formula & space group & theory & remark & heat of formation [eV atom⁻¹] & measured \\
\hline
intermetallic Ti$_6$Zn$_4$AlCd & C2/m, No. 12 & LDA & doubtful: it includes the strain energy of another functional's geometry & -0.22 & - \\
Hf$_3$SSe$_5$ & P3m1, No. 156 & r2SCAN+rVV10 & - & -1.60 & - \\
silver strontium phosphide (Ag$_4$SrP$_2$) & R-3m, No. 166 & PBEsol & - & -0.30 & - \\
intermetallic CdIn$_5$ & P4/mmm, No. 123 & LDA & - & 0.01 & - \\
ZnAu$_2$GeTe$_4$ & I-42m, No. 121 & HSE06 & - & -0.19 & - \\
sodium lanthanum hafnium oxide (NaLaHf$_2$O$_6$) & R3, No. 146 & LDA & doubtful: it includes the strain energy of another functional's geometry & -3.56 & - \\
rhodium scandium sulfide (RhSc$_3$S$_6$) & R-3, No. 148 & PBEsol & - & -1.56 & - \\
sodium rubidium zinc sulfide (NaRbZnS$_2$) & P3m1, No. 156 & BEEF-vdW & - & -0.92 & - \\
gallium aluminum antimonide (GaAlSb$_2$) & P2/m, No. 10 & PBEsol+D4 & - & 0.05 & - \\
Zr$_2$GeSiO$_8$ & C2/m, No. 12 & BEEF-vdW & - & -2.65 & - \\
barium lithium silver phosphide (Ba$_4$LiAg$_3$P$_4$) & Imm2, No. 44 & AM05 & doubtful: it includes the strain energy of another functional's geometry & -0.79 & - \\
intermetallic Au$_4$Al & I4/m, No. 87 & HSE06 & - & -0.21 & - \\
rubidium lutetium gallium chloride (Rb$_2$LuGaCl$_6$) & R-3, No. 148 & optB88-vdW & - & -2.17 & - \\
NbPt$_3$Se$_2$Te$_6$ & P3m1, No. 156 & LDA & - & -0.19 & - \\
KO$_4$Cl & I-42m, No. 121 & RPA@r2SCAN & - & -0.62 & KO4Cl (Pnma): formation enthalpy -432.8 kJ/mol (298.15 K, evaluated thermochemical table) \\
Zr$_3$HfSe$_6$Te$_2$ & P3m1, No. 156 & rVV10 & - & -1.18 & - \\